manganese diselenide (MnSe2) in R-3m was studied in HSE06 hybrid DFT, where its largest local spin magnetic moment μ_spin equals 3.667 μ_B. When MnSe2 (cubic, Pa-3) is measured, the ordered moment is 5 μB (for Mn, 4.2 K).
An isolated sheet of cadmium(II) bromide (CdBr2) (+1% in-plane uniaxial strain perpendicular to the shortest lattice vector) was studied in MACE-MPA-0+D3(BJ) (machine-learned potential) (remark: without LO-TO splitting), where its highest-frequency Γ mode without LO–TO splitting equals 174 cm^-1.
Within SevenNet-l3i5 (machine-learned potential), CdPb3SSe3 in Immm (ordered, space group Imm2, 42% unlike pairs) is found to have a formation energy per atom of -0.53 eV/atom.
C3BrN in P21/m was studied in PET-MAD-S 1.6+D3(BJ) (machine-learned potential), where its lowest ω_opt(Γ) (< 0 if imaginary) equals 16.40 cm^-1.
Within DFT-LDA, UAuCu4 in F-43m (+2.4% axial strain in the [001] direction) (remark: not the ground state) is found to have a density of states within about 0.2 eV of the Fermi energy of 2.014 states/eV per atom, a spin polarisation in the vicinity of the Fermi level of 83.87 % and a largest local spin magnetic moment μ_spin of 1.287 μ_B.
Within optPBE-vdW, NaCrSe2 in P-3m1 (pressure: 1.5 GPa) is found to have a cell volume per atom of 20.6 Å³/atom. As measured, NaCrSe2 (R-3m) at ambient pressure has a volume of 20.34 Å³/atom (4 K, diffraction).
Within MN12-SX, awaruite (Ni3Fe) is found to have a density of states within about 0.2 eV of the Fermi energy of 0.284 states/eV per atom, a spin polarisation in the vicinity of the Fermi level of -37.82 % and a largest local spin magnetic moment μ_spin of 3.391 μ_B. When it is measured, the ordered moment is 3 μB (for Fe, ordered alloy, approximate value, neutron scattering).
Ba2SrMgS4 in P2/m was studied in GLLB-SC, where its conduction-band effective mass equals 0.48 m_e.
TiBr2Cl in Amm2 (ε_biax = +1% in the (100) plane) was studied in r2SCAN+D3(BJ), where its calculated smallest valence-to-conduction band gap at the same k-point equals 0.476 eV.
aluminium vanadate (AlVO4) in I41/amd was studied in DFT (PBEsol), where its compression modulus equals 196 GPa.
SiO2 in I41/amd (started as I41/amd) was studied in r2SCAN meta-GGA, where its cell parameter a equals 7.155 Å, its unit cell dimension c equals 42.05 Å, its mass per unit volume equals 1.668 g/cm³, its mean NN distance equals 1.611 Å and its shortest Si nearest-neighbor distance equals 1.605 Å. In the lab, SiO2 (hexagonal) shows a density of 2650 kg/m³ (298 K).
Sn2Cd2SeTe3 in C2/m (lattice parameters set to Sn2Ge2SeTe3 values) was studied in DFT (PBEsol), where its density of states within about 0.2 eV of the Fermi energy equals 0.147 states/eV per atom.
Bi4Te4SeS in P2/m was studied in vdW-DF3-opt1, where its calculated smallest valence-to-conduction band gap at the same k-point equals 0.275 eV.
Rh3NiCu2 in P4mm was studied in r2SCAN meta-GGA, where its mass per unit volume equals 10.89 g/cm³, its mean NN distance equals 2.542 Å, its cell parameter a equals 2.673 Å, its unit cell dimension c equals 10.55 Å and its mean Rh-site bond distance (CN = 12) equals 2.631 Å.
Within EAM (force field), TaCo2Al in Fm-3m (ε_biax = -1% in the (110) plane) is found to have a total energy per atom referenced to zero strain of 1.701 meV per atom and a mean biaxial stress (tension positive) of -2.056 GPa.
Within r2SCAN+D3(BJ), ZrSnTe4 in Cmc21 is found to have a conduction-band effective mass of 0.37 m_e.